[PET-OMat-S (machine-learned potential)] LiCaSn in P-6m2 (remark: without LO-TO splitting): top zone-centre optical mode = 334 cm-1
[DFT-PBEsol] trigonal tungsten vanadium nitride WVN2 in P-3m1 (remark: without LO-TO splitting): top zone-centre optical mode = 636 cm-1
[MACE-MPA-0 (machine-learned potential)] C11b TaNi2, +1.5% biaxial strain in the (100) plane (remark: without LO-TO splitting): top zone-centre optical mode = 205 cm-1
[PET-MAD-S 1.6 (machine-learned potential)] orthorhombic In2Al3P2As3 in Imm2 (remark: without LO-TO splitting): top zone-centre optical mode = 418 cm-1
[SevenNet-0 (machine-learned potential)] tetragonal WIrCoAl intermetallic in P4mm (remark: doubtful: it relaxed to a cell whose proportions differ from the given one's by over 8%; without LO-TO splitting): top zone-centre optical mode = 354 cm-1
[SevenNet-l3i5 (machine-learned potential)] monoclinic TaWGa6 intermetallic in C2/m (remark: without LO-TO splitting): top zone-centre optical mode = 210 cm-1
[DFT-PBE] tetragonal gallium aluminum phosphide GaAl4P5 in I-4m2, -1% biaxial strain in the (001) plane (remark: without LO-TO splitting): top zone-centre optical mode = 475 cm-1
[DFT (r2SCAN)] monoclinic lanthanum tantalum oxide LaTaO4 in P2/c (remark: without LO-TO splitting): top zone-centre optical mode = 793 cm-1 [experiment: LaTaO4 (P21/c): highest zone-centre phonon 832 cm⁻¹ (polycrystal, 97.5% dense, infrared reflectivity fit)]
[DFT-PBEsol] InAlN2 in P3m1, +0.75% uniaxial strain along [1-100] (remark: without LO-TO splitting): top zone-centre optical mode = 704 cm-1
[DFT-PBEsol] orthorhombic CdZnSSe in Pmm2, at 1.5 GPa (remark: without LO-TO splitting): top zone-centre optical mode = 282 cm-1
[DFT-PBEsol] As2Te3, free-standing 2D crystal, -0.75% uniaxial strain along a shortest lattice vector (remark: without LO-TO splitting): top zone-centre optical mode = 211 cm-1
[DFT-PBEsol] PtLiSi in F-43m, +3% biaxial strain in the (001) plane (remark: without LO-TO splitting): top zone-centre optical mode = 453 cm-1
[DFT (r2SCAN)] zincblende HgSe in F-43m, +2.4% biaxial strain in the (111) plane (remark: without LO-TO splitting): top zone-centre optical mode = 111 cm-1 [experiment: unstrained HgSe (F-43m): highest zone-centre phonon 133 cm⁻¹ (90 K, Raman scattering)]
[GFN1-xTB (tight binding)] trigonal PbSi3C4 in P3m1 (remark: without LO-TO splitting): top zone-centre optical mode = 869 cm-1
[r2SCAN+rVV10] 1T-TaSe2 in P-3m1, -0.75% biaxial strain in the (0001) plane (remark: without LO-TO splitting): top zone-centre optical mode = 270 cm-1
[DFT-PBEsol] W2MoSi6 in C222, +2% biaxial strain in the (001) plane (remark: without LO-TO splitting): top zone-centre optical mode = 423 cm-1